compound, space group, system, experiment, theory, remark, static k value
TiSiC2, P3m1, -, -, LDA, doubtful, 20
MgZnO2, "R3m, #160", +1.6% biaxial (0001) strain at constant perpendicular cell length, -, PBEsol, -, 8
hafnium dioxide, "P4_2/nmc, #137", under biaxial strain of -1% in the (001) plane, unstrained HfO2 (phase not stated): static permittivity 21 (approximate value), PBE, doubtful, 84
Al4Te2SeS, Pm, -, -, PBE+D3(BJ), doubtful, 9
lithium hexafluoroarsenate(V), "R-3, #148", -, -, PBEsol, -, 5
InGa2Al3N6, "P3m1, #156", -, -, PBE, doubtful, 10
fluorite cadmium difluoride, "Fm-3m, #225", lattice parameters set to CaF2 values, "unstrained CdF2 (Fm-3m): static permittivity 8.33 (300 K, 100 kHz to 10 MHz)", PBE+D3, -, 9
HfSiC2, "P3m1, #156", under biaxial strain of -1.5% in the (11-20) plane, -, PBE, doubtful, 19
SnGeC14, "P-4m2, #115", under biaxial strain of +0.5% in the (001) plane, -, PBE, -, 8
ScGaN2, "R-3m, #166", -, -, PBEsol, -, 46
PbSb2O6-type strontium metaantimonate, "P-31m, #162", -, -, PBE, -, 9
elpasolite cesium lithium lanthanum chloride, -, at p = 3 GPa, -, PBE, -, 9
α-LiAlO2, R-3m, +1.5% biaxial strain in the (0001) plane, -, PBEsol, -, 12
Cs4HgP2, R-3m, -, -, PBEsol, doubtful, 9
zincblende boron monophosphide, "F-43m, #216", +2.25% biaxial (001) strain at constant perpendicular cell length, "unstrained BP (cubic, F-43m): static permittivity 11 (298 K)", r2SCAN+D3(BJ)-ATM, -, 9
Be3CS, P3m1, -, -, PBE+D3(BJ), -, 15
Al5P3As2, "I-4m2, #119", -, -, PBEsol, -, 11
disilicon dinitride oxide, "Cmc2_1, #36", uniaxially strained by +3% along [010], "unstrained Si2N2O (Cmc21): static permittivity 4.8 (ceramic, at 10 GHz)", PBE, -, 6
Al2CS, R3m, -, -, PBE, -, 11
bütschliite K2CaC2O6, -, under biaxial strain of -0.5% in the (0001) plane, -, PBE, -, 7
Cs2PdBr4, P4/mmm, -, -, PBEsol, -, 5
InAlO3, R32, -, -, PBE, -, 14
trilithium bismuthide, "P6_3/mmc, #194", -, -, PBEsol, doubtful, 14
β-gallium monosulfide, "P6_3/mmc, #194", -, static permittivity 8.63 (average over crystal directions), PBE+D3(BJ), -, 9